Calculated properties

r2SCAN meta-GGA predicts that orthorhombic manganese aluminum (space group Pnma, no. 62) has a G-modulus of 73 GPa and a Young's modulus of 175 GPa.
r²SCAN+rVV10 predicts that BaTiN2 (space group P4/nmm) has a G-modulus of 50 GPa and a Young's modulus of 131 GPa.
DFT-LDA gives hexagonal BeSi3Ta3V2 (space group P6_3/mcm, no. 193) a G-modulus of 142 GPa and a Young's modulus of 352 GPa.
r²SCAN+rVV10 gives Tl2MoO4 (space group C2) a G-modulus of 12 GPa and a Young's modulus of 32 GPa.
r2SCAN meta-GGA gives Ag2MgO4 (space group I41/amd) a G-modulus of 28 GPa and a Young's modulus of 75 GPa.
r2SCAN meta-GGA predicts that Al3SiCN3 (space group Cmc21) has a G-modulus of 144 GPa and a Young's modulus of 352 GPa.
r2SCAN meta-GGA predicts that cubic O8SnZr3 (space group P-43m, no. 215) has a G-modulus of 45 GPa and a Young's modulus of 126 GPa.
r2SCAN meta-GGA gives tetragonal hafnium oxysulfide (space group P4/nmm, no. 129) a G-modulus of 98 GPa and a Young's modulus of 251 GPa.
r2SCAN meta-GGA predicts that rhombohedral Al6Cu7GaO14 (space group R-3, no. 148) has a G-modulus of 85 GPa and a Young's modulus of 220 GPa.
r²SCAN+rVV10 predicts that tetragonal Cu2LiTaTe4 (space group P-42m, no. 111) has a G-modulus of 13 GPa and a Young's modulus of 32 GPa.
DFT (PBEsol) gives rhombohedral Hf15N28Y12 (space group R-3m, no. 166) a G-modulus of 151 GPa and a Young's modulus of 370 GPa.
r2SCAN meta-GGA predicts that rhombohedral Ge64Pd (space group R-3m, no. 166) has a G-modulus of 53 GPa and a Young's modulus of 127 GPa.
r²SCAN+U gives orthorhombic Al2Be2GeNiO8 (space group Pmc2_1, no. 26) a G-modulus of 137 GPa and a Young's modulus of 341 GPa.
r²SCAN+U+rVV10 predicts that triclinic Br48Cu8RuTl23 (space group P-1, no. 2) has a G-modulus of 8 GPa and a Young's modulus of 22 GPa.
DFT-LDA gives cubic C4TaZr3 (space group Pm-3m, no. 221) a G-modulus of 202 GPa and a Young's modulus of 487 GPa.
DFT (PBEsol) predicts that La3NdSi4O5N6 (space group P213) has a G-modulus of 53 GPa and a Young's modulus of 140 GPa.
r²SCAN+U gives GeMoO4 (space group P21212) a G-modulus of 117 GPa and a Young's modulus of 303 GPa.
r2SCAN meta-GGA gives orthorhombic AsGeMn2Ti2 (space group Pmc2_1, no. 26) a G-modulus of 73 GPa and a Young's modulus of 177 GPa.
r2SCAN meta-GGA gives rhombohedral AgPt3 (space group R-3m, no. 166) a G-modulus of 56 GPa and a Young's modulus of 154 GPa.
r2SCAN meta-GGA predicts that tetragonal AlBe2CuMg4Te20Zn12 (space group I-4, no. 82) has a G-modulus of 23 GPa and a Young's modulus of 59 GPa.
r²SCAN+rVV10 gives tetragonal Cl4Li2Mg (space group P4_122, no. 91) a G-modulus of 15 GPa and a Young's modulus of 39 GPa.
r2SCAN meta-GGA gives Ruddlesden–Popper Al2Dy2O7Sr a G-modulus of 121 GPa and a Young's modulus of 299 GPa. Experiment gives it a shear modulus of 109 GPa (polycrystal, sound velocity).
r2SCAN meta-GGA gives Sc2AsP (space group P63/mmc) a G-modulus of 65 GPa and a Young's modulus of 160 GPa.
r2SCAN meta-GGA gives MoGaAl (space group I41/amd) a G-modulus of 111 GPa and a Young's modulus of 271 GPa.
r2SCAN meta-GGA gives monoclinic Al2BeC36Si34 (space group Cm, no. 8) a G-modulus of 193 GPa and a Young's modulus of 449 GPa.
r2SCAN meta-GGA gives Pt4AgAu (space group P3m1) a G-modulus of 50 GPa and a Young's modulus of 140 GPa.
r2SCAN meta-GGA predicts that rhombohedral AuClLi2O4Sc2 (space group R-3m, no. 166) has a G-modulus of 36 GPa and a Young's modulus of 96 GPa.
DFT (PBEsol) gives Ti25Mo5N29 (space group P4/m) a G-modulus of 183 GPa and a Young's modulus of 458 GPa.
r2SCAN meta-GGA predicts that Ta36InSi17C18 (space group Cm) has a G-modulus of 103 GPa and a Young's modulus of 268 GPa.
DFT (PBEsol) predicts that cubic Ge6Ir7Mn4 (space group Im-3m, no. 229) has a G-modulus of 83 GPa and a Young's modulus of 220 GPa.
r2SCAN meta-GGA gives hexagonal BaCuGa (space group P6_3/mmc, no. 194) a G-modulus of 7 GPa and a Young's modulus of 19 GPa.
r²SCAN+rVV10 gives monoclinic Cd2I8Zn3 (space group P2_1/m, no. 11) a G-modulus of 8 GPa and a Young's modulus of 20 GPa.